Calculated properties

When the cesium vanadium oxide CsVO3 (Pbcm) (geometry optimized with r2SCAN) is calculated with PBE0 (remark: it relaxed far from the starting structure), the calculated energy gap is 5.48 eV. Measurements on CsVO3 (Pbcm) find an optical gap of 3.4 eV (absorption edge, approximate). When calcite CaCO3 (R-3c) is calculated with HSE06, the cell volume per atom is 12.4 Å³ per atom. When CaCO3 (R-3c) is measured, the volume is 12.22 Å³/atom (diffraction). We ran r2SCAN+rVV10 on CeRhIn5 intermetallic (P4/mmm) and found that its heat of formation is -0.56 eV per atom. We ran LDA on CsCl-type CsBr (Pm-3m) and found that its high-frequency dielectric constant is 3.38. Measurements on it find an electronic permittivity of 2.83. We ran optB88-vdW on the niobium iron antimonide NbFeSb (F-43m) and found that its heat of formation is -0.33 eV per atom. When the strontium ytterbium niobium oxide Sr2YbNbO6 (P21/c) is calculated with r2SCANh, the cell volume per atom is 13.8 Å³ per atom. Experiment gives it a volume of 13.83 Å³/atom (295 K, diffraction). When antifluorite Na2Te is calculated with HSE06+D3, the a-axis lattice constant is 7.071 Å. In experiments on it, a = 7.329 Å (antifluorite). When K3Nb2AsSe11 (Cc) is calculated with r2SCAN, the cohesive energy per atom is 3.57 eV per atom.